Computed values

We ran r2SCAN+U on KCoCrF6 [F-43m] and found that its largest atomic moment is 2.65 μB, its magnetisation is 0.57 T and its lead of parallel spins over the best other order is 9 meV per magnetic atom.

When TcMn2P2 [P42/nmc] is calculated with r²SCAN, the largest atomic moment is 2.76 μB, the magnetisation is 0.94 T, the size of the spin polarisation at Fermi level is 33 % and the lead of parallel spins over the best other order is 10 meV per magnetic atom.

When KEuTi2O6 [Cm] is calculated with r²SCAN, the largest atomic moment is 6.06 μB, the magnetisation is 0.59 T and the lead of parallel spins over the best other order is 5 meV per magnetic atom.

We ran PBE on Sm2MnN3 [Immm] (remark: 4f moments left out) and found that its largest atomic moment is 2.14 μB, its magnetisation is 0.00 T, its size of the spin polarisation at Fermi level is 0.0 % and its lead of parallel spins over the best other order is -71 meV per magnetic atom.

When Li2NiSnO4 [P2/m] is calculated with r2SCAN+U, the largest atomic moment is 1.69 μB, the magnetisation is 0.00 T and the lead of parallel spins over the best other order is -3 meV per magnetic atom.

When Co4NiPt [C2/m] is calculated with r²SCAN, the largest atomic moment is 2.04 μB, the magnetisation is 1.45 T, the size of the spin polarisation at Fermi level is 73 % and the lead of parallel spins over the best other order is 114 meV per magnetic atom.

We ran PBE on Fe8P [R-3] and found that its largest atomic moment is 2.24 μB, its magnetisation is 2.02 T, its size of the spin polarisation at Fermi level is 3 % and its lead of parallel spins over the best other order is 118 meV per magnetic atom.

We ran r2SCAN+U on Ni2AsO6 [P312] and found that its largest atomic moment is 1.76 μB, its magnetisation is 0.41 T, its size of the spin polarisation at Fermi level is 100 % and its lead of parallel spins over the best other order is 33 meV per magnetic atom.

When Ni2CoGaSe4 [P1] is calculated with r²SCAN, the largest atomic moment is 2.18 μB, the magnetisation is 0.00 T and the size of the spin polarisation at Fermi level is 100 %.

We ran r²SCAN on LuMn2Si2 [I4/mmm] and found that its largest atomic moment is 2.34 μB, its magnetisation is 0.00 T, its size of the spin polarisation at Fermi level is 0.0 % and its lead of parallel spins over the best other order is -32 meV per magnetic atom.

When MgTi2O4 [Fd-3m] is calculated with r²SCAN (remark: the magnetic order is undecided), the largest atomic moment is 0.65 μB and the size of the spin polarisation at Fermi level is 83 %.

We ran r2SCAN+U on LiVO(PO4) [Cmme] (remark: the magnetic order is undecided) and found that its largest atomic moment is 0.71 μB, its magnetisation is 0.00 T and its lead of parallel spins over the best other order is 0.0 meV per magnetic atom.

When Mn2CoSb [Cmcm] is calculated with r²SCAN, the largest atomic moment is 3.48 μB and the magnetisation is 1.70 T. In experiments on Mn2CoSb (F-43m), the saturation moment per atom is 0.98 μB (polycrystal, 5 K, SQUID).

We ran r²SCAN on TiFeBC [Cmcm] and found that its largest atomic moment is 2.05 μB, its magnetisation is 0.00 T, its size of the spin polarisation at Fermi level is 0.0 % and its lead of parallel spins over the best other order is -39 meV per magnetic atom.

We ran r²SCAN on triclinic cupric tungstate and found that its largest atomic moment is 0.68 μB, its magnetisation is 0.00 T and its lead of parallel spins over the best other order is -15 meV per magnetic atom. In experiments on CuWO4 (P-1), the ordered moment is 0.67 μB (for Cu).

When ScMn2P2 [I4/mmm] is calculated with r²SCAN, the largest atomic moment is 2.26 μB, the magnetisation is 0.78 T, the size of the spin polarisation at Fermi level is 14 % and the lead of parallel spins over the best other order is 82 meV per magnetic atom.

We ran r2SCAN+U+rVV10 on BeWCl5 [C2/m] and found that its largest atomic moment is 1.89 μB, its magnetisation is 0.00 T and its lead of parallel spins over the best other order is -42 meV per magnetic atom.

We ran r2SCAN+rVV10 on CsMn2Zn2Sb3 [P6_3/mmc] and found that its largest atomic moment is 4.14 μB, its magnetisation is 0.00 T and its lead of parallel spins over the best other order is -184.7 meV per magnetic atom.

We ran r²SCAN on Cs2VP2 [Ibam] (remark: the magnetic order is undecided) and found that its largest atomic moment is 1.10 μB, its magnetisation is 0.07 T, its size of the spin polarisation at Fermi level is 100 % and its lead of parallel spins over the best other order is 0.0 meV per magnetic atom.

We ran r²SCAN on NaSrFe2O6 [P4/mmm] and found that its largest atomic moment is 2.89 μB, its magnetisation is 0.84 T, its size of the spin polarisation at Fermi level is 42 % and its lead of parallel spins over the best other order is 47 meV per magnetic atom.

When dipotassium hexafluororhenate [Fm-3m] is calculated with PBE, the largest atomic moment is 1.44 μB, the magnetisation is 0.00 T and the lead of parallel spins over the best other order is -1 meV per magnetic atom.

We ran r²SCAN on RuTaO4 [Cmmm] (remark: the magnetic order is undecided) and found that its largest atomic moment is 0.67 μB, its magnetisation is 0.18 T, its size of the spin polarisation at Fermi level is 80 % and its lead of parallel spins over the best other order is 1 meV per magnetic atom.

We ran r2SCAN+U on NaRuWO6 [P2_1] and found that its largest atomic moment is 1.13 μB, its magnetisation is 0.00 T and its lead of parallel spins over the best other order is -165.6 meV per magnetic atom.

We ran r²SCAN on CaY2C [P-3m1] and found that its largest atomic moment is 0.05 μB, its magnetisation is 0.06 T, its size of the spin polarisation at Fermi level is 14 % and its lead of parallel spins over the best other order is 19 meV per magnetic atom.